Calculated properties

Q: What does PBE+D3 give for the (100) face of cesium lead tribromide (CsPbBr₃) [I4/mcm, no. 140] (12.2 Å thick film)?
A: The ionization potential is 5.71 eV.
In the lab, CsPbBr3 (perovskite, Pnma) shows an ionisation energy of 5.5 eV (film, ultraviolet photoelectron spectroscopy).

Task: estimate the DFT (LDA) result for the (110) surface of diamond cubic Si [Fd-3m] (5.8 Å film, hydrogen-capped).
Answer: ionization potential 4.97 eV

Q: What does rVV10 give for a two-dimensional crystal of boron nitride (BN) [P-6m2, no. 187] (2-layer stack) (remark: doubtful)?
A: The ionization potential is 5.90 eV.

Task: estimate the DFT-r2SCAN result for the (110) face of 3C-silicon carbide [F-43m, no. 216] (H-terminated 15.5 Å slab).
Answer: ionization potential 5.26 eV

Q: What does DFT-PBEsol give for the (110) surface of cristobalite-like GeSe2 [I-42d] (14.3 Å film)?
A: The ionization potential is 6.09 eV.

Task: estimate the LAK result for the (100) face of laurionite-type HPbOBr (7.3 Å thick film).
Answer: ionization potential 6.82 eV

Q: What does DFT-PBEsol give for the (010) face of Na₃AlGeSe [Ima2, no. 46] (13.8 Å thick film)?
A: The ionization potential is 2.65 eV.

Q: What does DFT-r2SCAN give for the (001) face of magnesium acetylide (MgC₂) [I4/mmm, no. 139] (11.2 Å thick film)?
A: The ionization potential is 7.03 eV.

Q: What does AM05 give for the (111) face of cuprite (copper(I) oxide) (9.8 Å thick film)?
A: The ionization potential is 4.90 eV.
Experimentally, it has an ionisation energy of 5.62 eV (cuprite, simple cubic, (111) face, 300 K, photoemission with 6 eV laser light).

Q: What does DFT-PBE give for the (010) face of Al₄PAs₃ [Cm, no. 8] (10.0 Å thick film)?
A: The ionization potential is 5.40 eV.

Task: estimate the HSEsol result for the (010) face of AlGa₃N₄ [Cm, no. 8] (6.3 Å thick film).
Answer: ionization potential 6.74 eV

Task: estimate the PW91 result for the (001) surface of rutile TiO2 [P42/mnm] (7.4 Å film).
Answer: ionization potential 5.76 eV
In the lab, it shows an ionisation energy of 7.57 eV (single crystal, (001) face, UPS work function plus XPS valence-band edge).